Computed values

RbAgTe (space group P6_3/mmc) | PBE | cell volume per atom: 35.8 Å³/atom
NaCo5CrS7 (space group P3m1) | r2SCAN | cell volume per atom: 17.9 Å³/atom
KBaRuO4 (space group P4/nmm) | r²SCAN+rVV10 | cell volume per atom: 14.7 Å³/atom
KTiF5 (space group Ima2) | r2SCAN | cell volume per atom: 14.6 Å³/atom
Os9Cu (space group P-6m2) | PBE | cell volume per atom: 14.2 Å³/atom
LuCo3Be2 (space group P6/mmm) | r2SCAN | cell volume per atom: 12.1 Å³/atom
tetragonal spinel LiMn2O4 | r2SCAN | cell volume per atom: 9.8 Å³/atom [lab value: LiMn2O4 (Fd-3m): volume 10.01 Å³/atom (295 K, diffraction)]
BaTiO3 (space group Amm2) | PBE | cell volume per atom: 13.4 Å³/atom [lab value: volume 12.87 Å³/atom (diffraction)]
LuCo5Pd4 (space group I4/mmm) | r2SCAN | cell volume per atom: 13.7 Å³/atom
BiI3 (space group R-3c) | PBE | cell volume per atom: 44.8 Å³/atom [lab value: BiI3 (R-3): volume 42.23 Å³/atom (diffraction)]
C7H5N3S2 (space group P1) | PBE+D3 | cell volume per atom: 13.5 Å³/atom
CrBrCl (space group Pmn2_1) | r²SCAN+rVV10 | cell volume per atom: 24.2 Å³/atom
ZrNbGe (space group I4/mmm) | r2SCAN | cell volume per atom: 18.6 Å³/atom
NaNi3BAs (space group P6/mmm) | r2SCAN | cell volume per atom: 12.7 Å³/atom
KZnP (space group P6_3/mmc) | LAK | cell volume per atom: 24.6 Å³/atom [lab value: volume 24.48 Å³/atom (diffraction)]
Co2TaWTe2 (space group R3m) | r²SCAN+rVV10 | cell volume per atom: 20.9 Å³/atom
Ti4N5 (space group I4/m) | PBE | cell volume per atom: 10.3 Å³/atom
LiSiB (space group F-43m), no spin | r2SCAN | cell volume per atom: 11.1 Å³/atom
Cs3Mo2Cl9 (space group R3m) | r²SCAN+rVV10 | cell volume per atom: 28.4 Å³/atom [lab value: Cs3Mo2Cl9 (P63/mmc): volume 29.07 Å³/atom (diffraction)]
NaLi5(CO3)3 (space group P1) | HSE06 | cell volume per atom: 9.9 Å³/atom
K2MgB3P5 (space group P2_1) | r²SCAN+rVV10 | cell volume per atom: 18.2 Å³/atom
VSbO5 (space group C2/c) | r2SCAN | cell volume per atom: 14.4 Å³/atom
LaRh2Ga3 (space group P6/mmm) | PBE | cell volume per atom: 18.3 Å³/atom
CuMnBr4 (space group P2/m) | r²SCAN+U+rVV10 | cell volume per atom: 25.4 Å³/atom
BeNi2F6 (space group P42/mnm) | r2SCAN | cell volume per atom: 9.7 Å³/atom
LaRu4Bi12 (space group Im-3) | r2SCAN | cell volume per atom: 27.0 Å³/atom
LiHSO4 (space group P21) | PBE | cell volume per atom: 13.6 Å³/atom
CuZr6N3 (space group P-31m) | rev-vdW-DF2 | cell volume per atom: 16.1 Å³/atom
wurtzite CdSe (space group P6_3mc) | PBE | cell volume per atom: 29.8 Å³/atom [lab value: volume 28.05 Å³/atom (diffraction)]
DyPdTl (space group P-62m) | PBE | cell volume per atom: 22.6 Å³/atom [lab value: volume 21.39 Å³/atom (diffraction)]
CuCN2 (space group Cmcm) | r2SCAN | cell volume per atom: 10.9 Å³/atom [lab value: volume 10.86 Å³/atom (diffraction)]
AgFeO3 (space group R-3c) | r2SCAN | cell volume per atom: 10.3 Å³/atom